Calculated properties

EuGa (Cmcm)
functional: PBE
mean atomic volume: 27.2 Å^3/atom
expt.: EuGa (P-1): volume 27.53 Å³/atom (diffraction)

bromine(I) fluoride (Cc, #9)
functional: r2SCAN+rVV10
mean atomic volume: 21.9 Å^3/atom

Rb3ScBr6 (P-31c)
functional: PBE
mean atomic volume: 44.1 Å^3/atom

Th4Pa3Tc3 (P6_3mc, #186)
functional: r2SCAN
mean atomic volume: 25.5 Å^3/atom

LiAlSiS4 (I222, #23)
functional: HSEsol
mean atomic volume: 22.2 Å^3/atom

K3Mn2OsH9 (P6_3/mmc, #194)
functional: r2SCAN+rVV10
mean atomic volume: 11.6 Å^3/atom

ThI2Cl2 (I4_122, #98)
functional: PBE
mean atomic volume: 46.2 Å^3/atom

RuTcBr6 (P-31m)
functional: r2SCAN+rVV10
mean atomic volume: 27.2 Å^3/atom

ordered PBr0.5Cl3.5 (Cm, #8)
functional: r2SCAN+D4
mean atomic volume: 30.5 Å^3/atom

KBaNb2Se6 (Cm, #8)
functional: LDA
mean atomic volume: 24.7 Å^3/atom

TbCu4Au (F-43m)
functional: r2SCAN
mean atomic volume: 14.7 Å^3/atom

Rb5Te3 (I4/m)
functional: r2SCAN+rVV10
mean atomic volume: 41.7 Å^3/atom

Be2SiO4 (I-42d)
functional: r2SCAN
mean atomic volume: 8.1 Å^3/atom
expt.: Be2SiO4 (R-3): volume 8.75 Å³/atom (298 K, diffraction)

PtCOCl2 (P-1)
functional: r2SCAN+rVV10
mean atomic volume: 20.9 Å^3/atom
expt.: PtCOCl2 (P42/m): volume 22.04 Å³/atom (diffraction)

CsBa7Ge3Bi (Pm)
functional: r2SCAN+rVV10
mean atomic volume: 40.3 Å^3/atom

FeWCl6 (C2/c, #15)
functional: r2SCAN+U+rVV10
mean atomic volume: 24.1 Å^3/atom

trisilver arsenate (P-43n, #218)
functional: HSE06
mean atomic volume: 14.8 Å^3/atom
expt.: volume 14.31 Å³/atom (diffraction)

CsAuBrCl2 (I4/mmm)
functional: HSEsol
mean atomic volume: 31.7 Å^3/atom

FeP2O7 (P2_1, #4)
functional: r2SCAN+U
mean atomic volume: 13.6 Å^3/atom

PbGeTeS (Pmn2_1, #31)
functional: PBE
mean atomic volume: 28.0 Å^3/atom

Y3Tc5NiSi6 (F222, #22)
functional: r2SCAN+rVV10
mean atomic volume: 16.6 Å^3/atom

Nd4Zn3Al (Im-3m, #229)
functional: r2SCAN
mean atomic volume: 25.2 Å^3/atom

K2Mn2VS4 (Ibam, #72)
functional: r2SCAN+rVV10
mean atomic volume: 22.4 Å^3/atom

LiAgCr2S4 (Cm)
functional: r2SCAN
mean atomic volume: 17.1 Å^3/atom

Mn4SbTe3 (P-43m, #215)
functional: r2SCAN
mean atomic volume: 31.1 Å^3/atom

YbZr2O5 (Cmcm, #63)
functional: r2SCAN
mean atomic volume: 14.8 Å^3/atom

Sm-type elemental lithium
functional: r2SCAN
mean atomic volume: 21.0 Å^3/atom
expt.: volume 21.06 Å³/atom (20 K, diffraction)

Ag2Sn2Se3 (R-3m, #166)
functional: PBE
mean atomic volume: 25.4 Å^3/atom

CaBe(OH)4 (I4_1/a, #88)
functional: r2SCAN+rVV10
mean atomic volume: 8.2 Å^3/atom

CsAgCl3 (I4/mmm, #139)
functional: HSEsol
mean atomic volume: 27.8 Å^3/atom
expt.: volume 28.23 Å³/atom (diffraction)

Na2Mo3S13 (Cm, #8)
functional: r2SCAN
mean atomic volume: 25.4 Å^3/atom

β-indium triiodide
functional: r2SCAN+rVV10
mean atomic volume: 42.9 Å^3/atom